## rhombohedral bismuth antimonide (BiSb) (#160), (11-20) surface, 11.1 Å thick film
HSEsol results
remark: doubtful: the step to a band edge, which was taken from another method's bands, may not hold here
computed lowest direct bandgap: 0.402 eV

## tetragonal cobalt cadmium silicide (Co2CdSi) (#123), (110) surface, 3.9 Å thick film
DFT-PBE results
workfunction: 4.53 eV

## trigonal gallium aluminum arsenide (GaAl3As4) (#164), (11-20) surface, 7.5 Å thick film
DFT (r2SCAN) results
workfunction: 5.59 eV

## monoclinic Ge4Si3C (010) (#8), 7.5 Å thick film
DFT-PBEsol results
computed electronic band gap: 0.00 eV

## orthorhombic SnGeS2 (#26), isolated sheet, 4-layer
rev-vdW-DF2 results
conduction-band effective mass: 0.64 m0

## rhombohedral Na3SbSeS3 (#160), point defect Ti_{Sb}, sublattice concentration 1/4
DFT (r2SCAN) results
substitutional energy: -2.26 eV

## orthorhombic zirconium tantalum iridium silicide (ZrTaIr2Si2) (#31)
DFT-PBE results
atomic volume: 15.5 A^3/atom

## orthorhombic Ga3AlSb2As2 (#25), point defect V_{Ga}^× (site 2 of 4), pure-element reservoirs, 32-atom supercell
DFT-PBEsol results
remark: doubtful
E_form: 1.73 eV

## rhombohedral zinc hafnium oxide (ZnHfO3) (#161)
DFT (r2SCAN) results
formation energy: -2.96 eV atom⁻¹

## Pb2SnSe3 (P-3m1), (11-20) surface, 8.6 Å film
DFT-PBEsol results
surface energy γ: 0.34 J/m^2

## α-quartz silica (0001) (#154), 9.2 Å thick film
HSE06@PBE results
ionisation energy: 9.77 eV
lab value: SiO2 (amorphous): ionisation energy = 9.4 eV

## MgZnO2 (Pm), neutral Mg vacancy (site 3 of 3), 24-atom cell
hybrid DFT (HSE06) results
computed largest energy gap near the Fermi level: 2.026 eV
computed energy gap between occupied and unoccupied states: 0.517 eV
net magnetic moment of the simulation cell (spin only): 2 Bohr magnetons
largest on-site spin moment: 0.541 Bohr magnetons
lab value: Mg0.5Zn0.5O (alloy): band gap = 4.5 eV (film)

## monoclinic In4TeSeS2 (#6), isolated sheet, layer count 1
HSE06@PBE results
remark: doubtful
EA: 4.36 eV

## rhombohedral WSiC2 (#160), point defect V_{Si}^×, periodic cell with 28 atoms
DFT-PBEsol results
electronic density of states near the Fermi level (within about 0.4 eV): 0.377 states/eV per atom

## trigonal lithium titanium sulfide (LiTi3S6) (#164), point defect V_{Li}^×, pure-element reservoirs, 40-atom supercell
DFT-PBEsol results
remark: doubtful: it includes the strain energy of another functional's geometry
E_form: 1.78 eV

## Mo6PtAl (Pm-3), Zn substituting for Al, 1 in 4
PET-OMAD-S (machine-learned potential) results
substitutional energy: 1.12 eV

## Na4SbVAs4 (I222), (010) surface, 14.0 Å film
DFT-PBE results
ionisation energy: 3.72 eV

## orthorhombic SrBiO2Cl (#63)
DFT-PBE results
computed electronic band gap: 3.33 eV
lab value: band gap = 3.5 eV (powder)

## orthorhombic CoCu3 intermetallic (#63), (001) surface, 7.0 Å thick film
DFT-PBEsol results
workfunction: 4.72 eV

## zinc-blende ZnTe (110), 10.9 Å thick film
WC results
remark: doubtful: it includes the strain energy of another functional's geometry
surface energy γ: 0.40 J/m^2
lab value: surface energy = 0.56 J/m² ((110) face, fracture energy, fracture experiments)

## monoclinic Li4AsP3Se8 (#8)
DFT-PBEsol results
atomic volume: 19.9 A^3/atom

## trigonal SrAlGeH (#156), point defect V_{Sr}^×, pure-element reservoirs, 36-atom supercell
PBEsol+D3(BJ) results
remark: doubtful: it includes the strain energy of another functional's geometry
E_form: 4.99 eV

## TaWN2 (P3m1), neutral W-on-Ta antisite, under -1.2% of biaxial strain in the (0001) plane, 36-atom cell, from the pure elements
SevenNet-0 (machine-learned potential) results
E_form: 1.70 eV

## cubic iron (Fe) (#225), (111) surface, 9.8 Å thick film
DFT-PBEsol results
remark: doubtful
electronic density of states near the Fermi level (within about 0.2 eV): 1.786 states/eV per atom